First-principles data

MACE-MPA-0+D3(BJ) (machine-learned potential) predicts that GaAlN2 [P3m1] has a volume of 11.0 Å³ per atom.
SevenNet-0 (machine-learned potential) predicts that hexagonal Au-Ag-Cu-In compound Au$_{3}$AgCuIn [No. 187] (at 2.5 GPa) has a volume of 17.5 Å³ per atom.
PBE+D3 gives monoclinic Bi$_{2}$Cl$_{8}$S$_{2}$Zn$_{3}$ [No. 12] a volume of 24.4 Å³ per atom.
DFT (PBEsol) gives orthorhombic niobium oxide Nb$_{2}$O$_{5}$ [No. 55] a volume of 17.3 Å³ per atom. In the lab, Nb2O5 (C2/c) shows a volume of 11.91 Å³/atom (diffraction).
DFT (PBEsol) predicts that rhombohedral BInN$_{2}$ [No. 160] has a volume of 10.4 Å³ per atom.
DFT (PBEsol) predicts that tetragonal cadmium zinc arsenide CdZn$_{2}$As$_{2}$ [No. 111] has a volume of 21.7 Å³ per atom.
RPBE gives fluorite-type CoSi$_{2}$ (-1% biaxial strain in the (001) plane) a volume of 13.0 Å³ per atom. In the lab, unstrained CoSi2 (Fm-3m) shows a volume of 12.87 Å³/atom (diffraction).
DFT (PBE) predicts that tetragonal SSe$_{2}$Zn$_{3}$ [No. 119] has a volume of 22.6 Å³ per atom.
MACE-MPA-0 (machine-learned potential) predicts that cubic BaO$_{6}$SSi [No. 216] has a volume of 11.1 Å³ per atom.
DFT (PBEsol) predicts that rhombohedral indium aluminum selenide InAlSe$_{3}$ [No. 167] has a volume of 22.5 Å³ per atom.
PBE+D3(BJ) gives Cd2ZnCl6 [C2/m] (+0.8% biaxial strain in the (010) plane) a volume of 24.1 Å³ per atom.
MACE-MPA-0 (machine-learned potential) gives cubic scandium nickel phosphide ScNiP [No. 216] a volume of 15.0 Å³ per atom.
DFT (PBEsol) predicts that rhombohedral CIn$_{2}$Te [No. 160] (-1% biaxial strain in the (0001) plane) has a volume of 23.8 Å³ per atom.
optB88-vdW predicts that orthorhombic nickel titanium zirconium silicide Ni$_{4}$TiZrSi$_{4}$ [No. 65] has a volume of 13.6 Å³ per atom.
DFT (PBE) predicts that hexagonal indium copper gallium oxide InCuGa$_{2}$O$_{4}$ [No. 187] (+0.8% biaxial strain in the (10-10) plane) has a volume of 12.6 Å³ per atom.
DFT (PBE) gives tetragonal NSSn$_{2}$ [No. 123] a volume of 19.7 Å³ per atom.
PET-MAD-S 1.6 (machine-learned potential) predicts that orthorhombic CIn$_{2}$Pt$_{10}$S [No. 47] (remark: doubtful: it relaxed to a cell whose proportions differ from the given one's by over 8%) has a volume of 15.4 Å³ per atom.
DFT (PBE) gives Sn3C2Ge [I-4m2] (+1% uniaxial strain along [110]) a volume of 21.0 Å³ per atom.
SevenNet-l3i5 (machine-learned potential) gives rhombohedral cobalt zinc oxide CoZnO$_{2}$ [No. 166] (started as R-3m) a volume of 10.1 Å³ per atom.
DFT (PBE) predicts that WC-type MoN [P-6m2] has a volume of 10.2 Å³ per atom. When MoN (P63mc) is measured, the volume is 10.01 Å³/atom (diffraction).
PET-OMat-S (machine-learned potential) gives orthorhombic In$_{2}$STe [No. 46] a volume of 30.7 Å³ per atom.
PET-MAD-S 1.6+D3(BJ) (machine-learned potential) predicts that rhombohedral BrPZn$_{2}$ [No. 160] (+2% biaxial strain in the (0001) plane) has a volume of 23.8 Å³ per atom.
DFT (PBEsol) gives LaCo2As2 [I4/mmm] a volume of 16.6 Å³ per atom. In experiments on LaCo2As2 (I4/mmm), the volume is 17.21 Å³/atom (298 K, diffraction).
DFT (PBEsol) predicts that HfTiN2 [P-6m2] has a volume of 10.4 Å³ per atom.
DFT (PBEsol) predicts that orthorhombic cobalt nickel silicide CoNi$_{3}$Si$_{8}$ [No. 65] has a volume of 12.9 Å³ per atom.
DFT (PBEsol) predicts that monoclinic B$_{2}$MnNiP$_{2}$ [No. 6] (+2.4% biaxial strain in the (010) plane) has a volume of 10.8 Å³ per atom.
DFT (PBEsol) gives In6AsSb5 [Pm] a volume of 33.5 Å³ per atom.
PET-MAD-S 1.6 (machine-learned potential) gives monoclinic As$_{3}$In$_{7}$P$_{4}$ [No. 8] (+1.2% biaxial strain in the (001) plane) a volume of 27.2 Å³ per atom.
GFN1-xTB (tight binding) gives InGa3Al2P2As4 [P1] (P1 order with 43% unlike pairs) a volume of 23.0 Å³ per atom.
r2SCAN meta-GGA gives tetragonal tin germanide Sn$_{3}$Ge$_{2}$ [No. 127] (-0.5% uniaxial strain along [110]) a volume of 24.0 Å³ per atom.
PET-MAD-S 1.6 (machine-learned potential) gives SiO2 [I41/amd] (at 1.5 GPa) a volume of 8.5 Å³ per atom. In experiments on SiO2 (P3221) at ambient pressure, the volume is 12.56 Å³/atom (diffraction).
DFT (PBE) gives In4AsN3 [P-43m] a volume of 19.0 Å³ per atom.